[SevenNet-l3i5 (machine-learned potential)] LuTeH (11-20) in P-6m2, hexagonal, 3.9 Å film (remark: doubtful): surface energy = 0.38 J/m2
[DFT-r2SCAN] Ni6Co2Cu3Al in Immm (remark: doubtful: it includes the strain energy of another functional's geometry): energy of mixing from Ni6Cu5Al and Ni6Co5Al in the Immm structure = 22.58 meV/atom
[DFT-r2SCAN] indium gallium aluminum arsenide (In3Ga3AlAs7) in P1, triclinic, neutral antisite aluminum on the gallium sublattice (Al_Ga) (site 2 of 3), 28-atom cell: calculated widest gap near the Fermi level = 0.714 eV, calculated gap between filled and empty levels = 0.714 eV
[DFT-r2SCAN] UAsS in P4/nmm: density of states within about 0.2 eV of the Fermi level = 0.605 states/eV per atom, spin polarisation near the Fermi level = 75.30 %, largest spin moment on one atom = 2.509 μB [experimental value: ordered moment = 1.24 μB (for U, 4 K, neutron powder diffraction)]